First-principles data

zinc-blende gallium mononitride
functional: DFT (PBE)
calculated band gap: 1.78 eV
experiment: band gap 3.28 eV (zincblende)

β-tritin tetranitride(0001) surface, 8.6 Å thick layer
functional: BLYP
remark: doubtful: the gap is so narrow that the bands may be crossed or inverted
calculated band gap: 0.04 eV
experiment: bulk Sn3N4 (Fd-3m): band gap 1.6 eV (powder, soft X-ray absorption and emission spectroscopy)